Simulation summary

KCoNiIn9 (P-6m2) (+2.4% biaxial strain in the (10-10) plane, other dimensions held) was studied in PBEsol, where its strain energy per atom equals 8.600 meV per atom and its ⟨σ_∥⟩ (tension positive) equals 2.614 GPa.
Within TPSS, Bi-IV (Cmce) (+3.6% shear strain between [010] and [100]) (remark: doubtful: the k-mesh, or the interpolation on it, may be too coarse) is found to have a density of states within about 0.2 eV of the Fermi energy of 0.551 states/eV per atom.
TaCu5 (R-3c) was studied in r2SCAN, where its volume per atom equals 12.7 A^3/atom.
Within PBE, Sn2GeSiO8 (Imm2) (-3.6% biaxial strain in the (001) plane) is found to have a maximum first-shell bond length around silicon of 1.887 Å and an out-of-plane strain normal to (001) of 2.389 %.
Ta2NbC3 (C2/m) (Immm order) was studied in PBE, where its volume per atom equals 11.2 A^3/atom.
Within PBE, HfSnS4 (P-3m1) is found to have a theoretical minimum direct band gap of 1.697 eV.
A free-standing 2D crystal of SnZnSe2 was studied in r2SCAN, where its CBM effective mass equals 0.29 m₀.
Within PBE, CePbAl2O6 (R32) (-3.6% biaxial strain in the (0001) plane, other dimensions held) (remark: doubtful: the gap is so narrow that the bands may be inverted) is found to have a directional harmonic mean hole mass ⟨1/m_h*⟩⁻¹ of 1.536 m₀.
Within MACE-MPA-0 (machine-learned potential), ilmenite-type zinc metastannate (R-3) is found to have a volume per atom of 11.9 A^3/atom.
LaMgSi (I41md) was studied in MACE-MPA-0 (machine-learned potential), where its lowest ω_opt(Γ) (< 0 if imaginary) equals 68.21 cm⁻¹.
Measurements on CdP2 (Pna21) find a volume of 23.07 Å³/atom (diffraction). CdP2 (Pna21) was studied in PBE, where its volume per atom equals 23.9 A^3/atom.
Ag2Al3 (P-3m1) (-4.5% uniaxial strain along [0001]) was studied in r2SCAN, where its volume per atom equals 17.2 A^3/atom.
A free-standing 2D crystal of chromium oxybromide (+3% biaxial strain in its plane) was studied in PBE+U, where its electron affinity (EA) equals 5.35 eV.
As measured, unstrained SnS2 (P-3m1) has a highest zone-centre phonon of 339 cm⁻¹ (single crystal, room-temperature far-infrared reflectivity). 2H-tin disulfide (-1% uniaxial strain along [1-100]) was studied in PBE+D3(BJ) (remark: without LO-TO splitting), where its highest phonon wavenumber at q = 0 (without LO–TO splitting) equals 338 cm⁻¹.
Within vdW-DF2, SnSi3 (P-4m2) is found to have a lowest ω_opt(Γ) (< 0 if imaginary) of 108.3 cm⁻¹.
InGaPSb (Pmm2) (-1.2% biaxial strain in the (100) plane) was studied in SevenNet-0 (machine-learned potential), where its volume per atom equals 27.7 A^3/atom.
Eu2AgCuSb2 (P-6m2) was studied in MACE-MPA-0 (machine-learned potential), where its volume per atom equals 26.0 A^3/atom.
Within PBEsol, a sheet of Fe2AsCl (+0.8% uniaxial strain along a shortest lattice vector) is found to have a density of states within about 0.2 eV of the Fermi energy of 0.469 states/eV per atom, a spin polarization near the Fermi level of 38.76 %, a largest atomic spin magnetic moment of 2.338 μB, a strain energy per atom of -0.120 meV per atom and a uniaxial membrane stress (negative in compression) of -0.133 N/m.
Within PET-OMat-S (machine-learned potential), Ti8Al4CN3 (P-3m1) (-0.75% biaxial strain in the (10-10) plane) is found to have a strain energy per atom of 1.521 meV per atom and a ⟨σ_∥⟩ (tension positive) of -2.477 GPa.
TiSi2C3 (P63mc) was studied in PBEsol (remark: doubtful), where its ε_s equals 16.8.
Within MACE-MPA-0 (machine-learned potential), InBN2 (P3m1) (at 4 GPa) is found to have a volume per atom of 10.4 A^3/atom.
CoNiSi2 (P4/mmm) was studied in PBEsol, where its volume per atom equals 10.7 A^3/atom.
Within r2SCAN, CuFe2Sb2O8 (P-1) is found to have a magnetic moment per atom of 0.00 μB/atom.
BAlAsSb (R3m) was studied in PBEsol, where its ΔE_f equals 0.05 eV atom⁻¹.
Ga3Al4PAs6 (Cm) (-2% biaxial strain in the (100) plane) was studied in PBE, where its a equals 13.51 Å, its b-axis lattice constant equals 3.955 Å, its unit-cell parameter c equals 11.86 Å, its mass density equals 4.199 g/cm^3, its average distance from each atom to its closest neighbor equals 2.428 Å and its shortest As–neighbor distance in the first coordination shell equals 2.442 Å.
A free-standing 2D crystal of PbSnGeS4 was studied in PBE (remark: doubtful), where its E_vac − E_F equals 6.18 eV.
InAl2NP2 (I-4m2) was studied in PET-OMat-S (machine-learned potential), where its elastic constant C44 equals 51.85 GPa.
GePb4C5 (R3m) was studied in LDA, where its ΔE_f equals 1.28 eV atom⁻¹.
Within PBE+D3(BJ), TiPtS2Se2 (P3m1) is found to have a mass density of 6.413 g/cm^3, an average distance from each atom to its closest neighbor of 2.451 Å, an a of 3.542 Å, a unit-cell parameter c of 22.16 Å and an average Ti-site bond length (6 nearest neighbors) of 2.505 Å.
Ge4SnSeTe4 (R3m) was studied in PBEsol, where its volume per atom equals 26.2 A^3/atom.
In the lab, unstrained ZrO2 (monoclinic, P21/c) shows a smallest direct gap of 5.3 eV (electron energy loss spectroscopy). ferroelectric orthorhombic zirconia (+0.75% uniaxial strain along [001]) was studied in PBE0@PBE, where its theoretical minimum direct band gap equals 6.728 eV.
CdInAlO4 (R3m) was studied in LDA, where its bulk modulus K equals 171 GPa.